Measurements on RhNiAs (P4/nmm) find a volume of 13.05 Å³/atom (diffraction). When tetragonal rhodium nickel arsenide RhNiAs in #129 is calculated with PET-OMat-S (machine-learned potential), the volume is 13.4 Å³/atom.
When 2H-tin(IV) sulfide in #164 is calculated with MACE-MPA-0+D3(BJ) (machine-learned potential), the volume is 22.2 Å³/atom.
We ran PBE on orthorhombic tantalum niobium vanadium oxide TaNbV2O10 in #38 and found that its formation energy is -2.46 eV/atom.
We ran rSCAN on WC-type vanadium mononitride in #187 (remark: doubtful) and found that its density of states within about 0.2 eV of the Fermi level is 0.103 states/eV per atom.
We ran HSE06@PBE on monoclinic SnGeSi2O8 in #5 (+1.2% isotropic strain within the (100) plane) and found that its calculated smallest direct gap is 5.150 eV.
We ran PBEsol on monoclinic Ga2Al2P3As in #6 and found that its shortest distance from Ga to its first shell of neighbours is 2.364 Å and its longest distance from Ga to its first shell of neighbours is 2.445 Å.
In the lab, unstrained MgO (magnesia, Fm-3m) shows a band gap of 7.8 eV. We ran PBE0@PBE on B4 magnesia (+3% isotropic strain within the (11-20) plane) and found that its calculated smallest direct gap is 5.705 eV.
We ran revPBE on cubic lithium cadmium phosphide LiCdP in #216 (using the LiZnP cell parameters) (remark: doubtful) and found that its electron effective mass is 0.13 m_e.
When monoclinic SnSi3O8 in #5 ((001) plane strained biaxially by +2%, remaining dimensions unchanged) is calculated with rigid-ion Morse (force field), the energy relative to the unstrained cell is 1.203 meV/atom and the mean in-plane stress, positive in tension is 0.628 GPa.
When tetragonal strontium titanium niobium oxide Sr2TiNbO6 in #123 (-2% isotropic strain within the (001) plane) is calculated with PBE, the strain normal to the (001) plane is 1.156 %.
We ran rigid-ion Morse (force field) on ilmenite-type MgSnO3 in R-3 and found that its volume is 11.5 Å³/atom.
We ran PBE on Cd3AlGaSnO8 in Cm (-2% biaxial strain in the (010) plane) and found that its lattice constant a is 17.98 Å, its lattice constant b is 3.451 Å, its lattice constant c is 5.845 Å, its density is 6.284 g/cm³, its mean distance to the nearest neighbour is 2.007 Å and its shortest distance from Al to its first shell of neighbours is 1.859 Å.
We ran PBEsol on orthorhombic MoRe3 intermetallic in #25 (remark: without LO-TO splitting) and found that its highest zone-center phonon is 237 cm-1.
We ran PBEsol on NiAg in P-6m2 and found that its mean Fermi velocity is 2.860 10⁵ m/s.
When trigonal indium aluminum antimonide In2AlSb3 in #156 is calculated with PBEsol, the shear modulus (Hill average) is 22.97 GPa, the Young's modulus (Hill average) is 59.10 GPa, the elastic constant C11 is 80.76 GPa, the elastic constant C12 is 31.40 GPa, the elastic constant C13 is 26.20 GPa and the elastic constant C33 is 86.54 GPa.
When monoclinic AgIn4AuSn4 intermetallic in #5 (using the CuIn4AuSn4 cell parameters) is calculated with PBE, the density of states within about 0.2 eV of the Fermi level is 0.453 states/eV per atom.